Computed values

AlInK2Sb2 (Cm), SL with (m, n) = (1, 1)
functional: HSE06
volume: 34.8 Å³/atom

As2BaCaCd2MgSb2Sr (Cm), SL with (m, n) = (2, 2)
functional: PBEsol
volume: 27.9 Å³/atom

Zn2SSe (I-42d)
functional: HSE06
volume: 21.5 Å³/atom

K2O6TiZr (P2/m), SL with (m, n) = (2, 2)
functional: HSE06
volume: 13.4 Å³/atom

Ag2CaSb2Sr3 (P-4m2)
functional: MACE-MPA-0 (machine-learned potential)
volume: 30.7 Å³/atom

yttrium fluorosulfide (C2/m)
functional: HSE06
volume: 19.4 Å³/atom
experimental value: YSF (P63/mmc): volume = 19.88 Å³/atom (diffraction)

TaTi (Pm-3m), 1 + 1 superlattice
functional: PBEsol
volume: 16.9 Å³/atom

Co3GeNb2 (P6_3/mmc)
functional: MACE-MPA-0 (machine-learned potential)
volume: 13.1 Å³/atom

AlBe4Co (F-43m)
functional: PBEsol
volume: 8.7 Å³/atom

Hf2TiN (Cmmm)
functional: HSE06
volume: 16.4 Å³/atom

NbPd6Ta (P2_1/m), SL with (m, n) = (2, 2)
functional: MACE-MPA-0 (machine-learned potential)
volume: 15.6 Å³/atom

B4Mo2NbV (Amm2)
functional: r2SCAN
volume: 10.3 Å³/atom

Co2IrMo4Rh (P4/nmm), SL with (m, n) = (2, 2)
functional: PET-OMat-S (machine-learned potential)
volume: 13.9 Å³/atom

BiGaGeSe (P3m1)
functional: MACE-MPA-0+D3(BJ) (machine-learned potential)
volume: 28.0 Å³/atom

Co2Cr2GeSi (P-6m2), SL with (m, n) = (3, 3)
functional: PBEsol
volume: 11.5 Å³/atom

HfTe4Ti (C2/m)
functional: r2SCAN+D3(BJ)
volume: 28.9 Å³/atom

S2Sb3 (R-3m)
functional: PBEsol
volume: 24.9 Å³/atom

Co2RuW (P2/m), SL with (m, n) = (4, 4)
functional: PET-OMat-S (machine-learned potential)
volume: 12.6 Å³/atom

Hg3SSeTe2Zn (P3m1), SL with (m, n) = (3, 3)
functional: PBEsol
volume: 29.2 Å³/atom

AlBeGaTe4 (I-4), SL with (m, n) = (1, 1)
functional: PET-OMat-S+D3(BJ) (machine-learned potential)
volume: 27.9 Å³/atom

silver indium telluride (Pmn2_1)
functional: PET-OMat-S (machine-learned potential)
volume: 35.4 Å³/atom
experimental value: AgInTe2 (I-42d): volume = 33.02 Å³/atom (diffraction)

Ag2Bi2S3Se3Sr2 (Pm), SL with (m, n) = (1, 1)
functional: r2SCAN
volume: 26.2 Å³/atom

CoFePt6 (Fm-3m), SL with (m, n) = (1, 1)
functional: EAM (force field)
volume: 13.9 Å³/atom

GeRu (Pm-3m)
functional: HSE06
volume: 13.5 Å³/atom

tungsten diboride (R-3m)
functional: PBEsol
volume: 9.4 Å³/atom
experimental value: WB2 (P6/mmm): volume = 8.03 Å³/atom (diffraction)

Br6CdCs2Mn (P-3m1), SL with (m, n) = (1, 1)
functional: r2SCAN
volume: 34.3 Å³/atom

CoMoRu (P6_3/mmc)
functional: PBEsol
volume: 12.8 Å³/atom

CoCr6Rh (Pm-3), SL with (m, n) = (1, 1)
functional: MACE-MPA-0 (machine-learned potential)
volume: 12.0 Å³/atom

CMoV (P-3m1), SL with (m, n) = (4, 4)
functional: PET-MAD-S 1.6 (machine-learned potential)
volume: 11.7 Å³/atom

LaCuHg2 (Cmcm)
functional: HISS
volume: 23.9 Å³/atom

TiW (Pm-3m)
functional: TM
volume: 15.8 Å³/atom

Cu3Ni3Rh2 (Pmmn), SL with (m, n) = (2, 2)
functional: PBEsol
volume: 11.6 Å³/atom